How well do first-principles methods describe C2H9CoNO7P2 (P-1)?

### Volume
| source | value | notes |
|---|---|---|
| experiment | 8.97 Å³/atom | 293 K, diffraction |
| r²SCAN+U+rVV10 | 8.74 Å³/atom | calculated |